DFT results

LiAg2 (P-3m1)
functional: GGA-PBE
remark: without LO-TO splitting
highest Γ-point phonon frequency: 352 cm⁻¹

HfZrWN3 (Imm2)
functional: PET-OMat-S (machine-learned potential)
remark: without LO-TO splitting
highest Γ-point phonon frequency: 588 cm⁻¹

Ga3Al2AsSb4 (Imm2)
functional: GGA-PBEsol
remark: without LO-TO splitting
highest Γ-point phonon frequency: 338 cm⁻¹

Ta2NbCN2 (Amm2)
functional: MACE-MPA-0 (machine-learned potential)
remark: without LO-TO splitting
highest Γ-point phonon frequency: 568 cm⁻¹

ScZrGa2Ge2 (Amm2)
functional: GGA-PBEsol
remark: without LO-TO splitting
highest Γ-point phonon frequency: 281 cm⁻¹

Ti2PBr (P-6m2)
functional: GGA-PBE
remark: without LO-TO splitting
highest Γ-point phonon frequency: 371 cm⁻¹

InGaAsBi (R3m)
functional: PET-OMat-S (machine-learned potential)
remark: without LO-TO splitting
highest Γ-point phonon frequency: 222 cm⁻¹

RbC8 (P6/mmm)
functional: GGA-PBE
remark: without LO-TO splitting
highest Γ-point phonon frequency: 1339 cm⁻¹
experiment: RbC8 (Fddd): highest zone-centre phonon 1490 cm⁻¹ (4 K, Raman)

Pt2GeSi (Pmc21)
functional: PET-OMat-S (machine-learned potential)
remark: without LO-TO splitting
highest Γ-point phonon frequency: 369 cm⁻¹

Na4MgTe2Cl2 (I4/mmm)
functional: DFT-LDA
remark: without LO-TO splitting
highest Γ-point phonon frequency: 309 cm⁻¹

RuCo (P2/m)
functional: MACE-MPA-0 (machine-learned potential)
remark: without LO-TO splitting
highest Γ-point phonon frequency: 207 cm⁻¹

LiGaSSe (Pmn21)
functional: GGA-PBEsol
remark: without LO-TO splitting
highest Γ-point phonon frequency: 386 cm⁻¹